Calculated properties

D022 VPt3 [I4/mmm]
functional: MS2
average volume per atom: 14.4 A^3/atom
expt.: volume = 14.36 Å³/atom (diffraction)

T′-Nd2CuO4 [I4/mmm]
functional: vdW-DF3-opt2
remark: the same as without the splitting, since it is a metal in vdW-DF3-opt2
highest phonon frequency as q → 0 including the nonanalytic term: 507 cm-1

alpha-B3BiO6 [C2, No. 5]
functional: PBE+D3
elastic constant C33: 123 GPa
elastic constant C44: 14.1 GPa
elastic constant C66: 69.4 GPa

roquesite (CuInS2)
functional: LDA
P-wave velocity: 4.94 km/s
shear-wave speed: 2.39 km/s
Debye temp.: 291 K
expt.: Debye temperature = 273 K (chalcopyrite, low-temperature limit, T to 0 K)

kagome metal Bi5CsTi3
functional: BEEF-vdW
formation energy: -0.29 eV atom⁻¹

rock-salt NaF [Fm-3m], on the r2SCAN structure
functional: r2SCANh
calculated E_gap: 8.33 eV
expt.: band gap = 11.6 eV (NaCl structure)

Al2MgO4 spinel [Fd-3m, No. 227]
functional: HSE06+D3
remark: without LO-TO splitting
highest Γ-point phonon frequency: 794 cm-1
expt.: highest zone-centre phonon = 768 cm⁻¹ (cubic spinel, single crystal, confocal Raman)

Ca2CuO3 [Immm, No. 71]
functional: rev-vdW-DF2
formation energy: -2.37 eV atom⁻¹

L21 NbNi2Sn
functional: revPBE
formation energy: -0.18 eV atom⁻¹

EuO [Fm-3m]
functional: vdW-DF2
formation energy: -3.08 eV atom⁻¹
expt.: formation enthalpy = -592 kJ/mol (298 K)

YCo3B2 [P6/mmm]
functional: rev-vdW-DF2
magnetic moment per atom: 0.00 μB per atom

GeMg2Se4 [Pnma, No. 62]
functional: PBE+D3
formation energy: -0.85 eV atom⁻¹

B4 OZn, r2SCAN-optimized structure
functional: r2SCAN with independent particles and G0W0's gap, at 589 nm
refractive index n: 1.99
birefringence: 0.00787
expt.: refractive index = 2.004 (zincite, at 589 nm), size of the birefringence = 0.016 (hexagonal, at 589 nm)

Fe2MnGa [Fm-3m]
functional: optB86b-vdW
spin magnetic moment of Fe: 0.01 μB
spin magnetic moment of Mn: 2.27 μB

B9BaLiO15 [R-3c, No. 167]
functional: r2SCAN0
average volume per atom: 11.3 A^3/atom
expt.: volume = 11.37 Å³/atom (293 K, diffraction)

CsCl-type CsI
functional: PBE
remark: without LO-TO splitting
highest Γ-point phonon frequency: 46 cm-1
expt.: highest zone-centre phonon = 63.71 cm⁻¹ (measured phonon dispersion)

α-AgGaO2 [R-3m, No. 166]
functional: r2SCANh
average volume per atom: 11.9 A^3/atom
expt.: AgGaO2 (Pna21): volume = 13.59 Å³/atom (293 K, diffraction)

3C-SiC [F-43m]
functional: r2SCAN0
remark: of the electrons alone, at long wavelengths
refractive index n: 2.46
birefringence: 0.000
expt.: refractive index = 2.64 (3C, at 620 nm, 293 K); SiC (moissanite, P63mc): size of the birefringence = 0.043 (synthetic)

Cs2Hg3I8 [Cm], on the r2SCAN+rVV10 structure
functional: DD-RSH-CAM with spin-orbit coupling
calculated lowest direct bandgap: 3.33 eV

fluorite-type SrCl2 [Fm-3m]
functional: PBE0
remark: without LO-TO splitting
highest Γ-point phonon frequency: 177 cm-1

CuFeS2 [I-42d]
functional: vdW-DF3-opt2
spin magnetic moment of Fe: 2.81 μB
expt.: ordered moment = 3.57 μB (chalcopyrite, tetragonal, for Fe, 4.2 K, powder neutron diffraction)

InTe-II
functional: PBEsol
remark: the same as its TO mode, since it is a metal in this method
longitudinal optical phonon frequency at the Γ point: 89.7 cm-1

KNbO3 [Pm-3m]
functional: PBE0
formation energy: -2.60 eV atom⁻¹
expt.: KNbO3 (orthorhombic perovskite, Amm2): formation enthalpy = -1336 kJ/mol (powder, 298 K, oxide melt solution calorimetry with thermochemical cycle)

arcanite (K2O4S)
functional: BLYP
bulk modulus B: 22 GPa